Rb2Bi(ClO4)5 (P-1): theory against experiment

### Volume
| source | value | notes |
|---|---|---|
| r2SCAN | 15.53 Å³/atom | calculated |
| measured | 15.50 Å³/atom | diffraction |